## Cd4Al6O12Te (I-43m, no. 217)
r2SCAN+rVV10 results
electrons' distance to the next band at their edge: 2.53 eV
holes' least distance to the next band, among the states near their edge: 0.00 eV
hole mass in the lightest direction: 11.28 mₑ
hole mass in the heaviest direction: 11.28 mₑ
distance from the holes' edge to the other spin's: 0.00 eV
holes' distance to the next band at their edge: 0.02 eV

## CsHg(NO3)Cl2 (P63/mmc)
r2SCAN+rVV10 results
electrons' distance to the next band at their edge: 0.37 eV
holes' least distance to the next band, among the states near their edge: 0.00 eV
hole mass in the lightest direction: 44.44 mₑ
distance from the holes' edge to the other spin's: 0.00 eV
holes' distance to the next band at their edge: 0.00 eV

## Ag2ZnAlF7 weberite
r2SCAN+rVV10 results
electrons' distance to the next band at their edge: 3.71 eV
holes' least distance to the next band, among the states near their edge: 0.00 eV
hole mass in the lightest direction: 13.42 mₑ
distance from the holes' edge to the other spin's: 0.00 eV
holes' distance to the next band at their edge: 0.08 eV

## Ba5Sb2O2 (P4/mmm, no. 123)
r²SCAN results
electrons' distance to the next band at their edge: 0.63 eV
holes' least distance to the next band, among the states near their edge: 0.00 eV
hole mass in the lightest direction: 0.29 mₑ
hole mass in the heaviest direction: 0.65 mₑ
distance from the holes' edge to the other spin's: 0.00 eV
holes' distance to the next band at their edge: 0.00 eV

## Ca2ZnS3 (Cc, no. 9)
r2SCAN+rVV10 results
electrons' distance to the next band at their edge: 0.06 eV
holes' least distance to the next band, among the states near their edge: 0.06 eV
hole mass in the lightest direction: 0.55 mₑ
hole mass in the heaviest direction: 1.57 mₑ
distance from the holes' edge to the other spin's: 0.00 eV
holes' distance to the next band at their edge: 0.13 eV

## 2H-copper aluminum oxide
r2SCAN+rVV10 results
electrons' distance to the next band at their edge: 1.59 eV
holes' least distance to the next band, among the states near their edge: 0.00 eV
hole mass in the lightest direction: 2.68 mₑ
hole mass in the heaviest direction: 6.93 mₑ
distance from the holes' edge to the other spin's: 0.00 eV
holes' distance to the next band at their edge: 0.00 eV
lab value: CuAlO2 (delafossite 3R, R-3m): hole mass = 0.6 m_e (single crystal, in the basal plane, 300 K, ARPES)

## Li3Zn2SbO6 (C2/m, no. 12)
r²SCAN results
electrons' distance to the next band at their edge: 3.31 eV
holes' least distance to the next band, among the states near their edge: 0.03 eV
hole mass in the lightest direction: 2.01 mₑ
hole mass in the heaviest direction: 3.94 mₑ
distance from the holes' edge to the other spin's: 0.00 eV
holes' distance to the next band at their edge: 0.35 eV

## Cd4ZnTe5 (R3m, no. 160)
r2SCAN+rVV10 results
electrons' distance to the next band at their edge: 0.67 eV
holes' least distance to the next band, among the states near their edge: 0.00 eV
hole mass in the lightest direction: 0.49 mₑ
hole mass in the heaviest direction: 1.67 mₑ
distance from the holes' edge to the other spin's: 0.00 eV
holes' distance to the next band at their edge: 0.00 eV

## ilmenite-type zinc metagermanate
r²SCAN results
electrons' distance to the next band at their edge: 3.75 eV
holes' least distance to the next band, among the states near their edge: 0.00 eV
hole mass in the lightest direction: 1.85 mₑ
hole mass in the heaviest direction: 4.46 mₑ
distance from the holes' edge to the other spin's: 0.00 eV
holes' distance to the next band at their edge: 0.33 eV

## Au2SnO3 (P212121)
r²SCAN results
electrons' distance to the next band at their edge: 0.16 eV
holes' least distance to the next band, among the states near their edge: 0.02 eV
hole mass in the lightest direction: 1.19 mₑ
hole mass in the heaviest direction: 2.15 mₑ
distance from the holes' edge to the other spin's: 0.00 eV
holes' distance to the next band at their edge: 0.15 eV

## TlPaO3 (Pm-3m)
r²SCAN results
electrons' distance to the next band at their edge: 0.42 eV
holes' least distance to the next band, among the states near their edge: 0.53 eV
hole mass in the lightest direction: 0.70 mₑ
hole mass in the heaviest direction: 0.70 mₑ
distance from the holes' edge to the other spin's: 0.00 eV
holes' distance to the next band at their edge: 0.64 eV

## Ba3SrMg2Si4O14 (Cm, no. 8)
r2SCAN+rVV10 results
electrons' distance to the next band at their edge: 1.09 eV
holes' least distance to the next band, among the states near their edge: 0.00 eV
hole mass in the lightest direction: 3.32 mₑ
hole mass in the heaviest direction: 26.63 mₑ
distance from the holes' edge to the other spin's: 0.00 eV
holes' distance to the next band at their edge: 0.06 eV